Simulation summary

DD-r²SCANH with spin-orbit coupling predicts that Ga2Si2O7 in P2_1/c has a calculated band gap of 7.80 eV.

HSE06 predicts that InAsTe3 in P21/c has a calculated band gap of 1.09 eV.

HSE06 predicts that alpha-cristobalite silicon dioxide has a calculated band gap of 7.41 eV. Experimentally, SiO2 (α-quartz, P3121) has a band gap of 8.9 eV.

HSE06 gives Tl2BeCl4 in P2_1/m a calculated band gap of 4.56 eV.

HSE06 predicts that Ni2V4O9 in Cc has a calculated band gap of 1.11 eV.

HSEsol gives RaTi2O5 in Pnma a calculated band gap of 4.54 eV.

HSE06 gives Cd4ZnTe5 in I-4m2 a calculated band gap of 1.65 eV. When Cd0.8Zn0.2Te (alloy, F-43m) is measured, the optical gap is 1.57 eV (300 K, transmission cut-on energy, optical transmission).

r2SCAN gives Co16Ru47Cd in Cm a calculated band gap of 0.00 eV.

DD-RSH-CAM with spin-orbit coupling predicts that CdZn3O4 in P3m1 has a calculated band gap of 2.61 eV. Experimentally, CdZn3O4 (alloy, P63mc) has a band gap of 2.46 eV (film, near-band-edge luminescence).

GW (G₀W₀@r²SCAN) predicts that aluminum monosulfide in R3m has a calculated band gap of 3.02 eV.

r²SCAN+rVV10 predicts that GeSiS4 in I-4 has a calculated band gap of 2.69 eV.

HSE06 predicts that lithium niobate-type magnesium metatitanate has a calculated band gap of 5.18 eV. As measured, MgTiO3 (geikielite, R-3) has a band gap of 3.7 eV.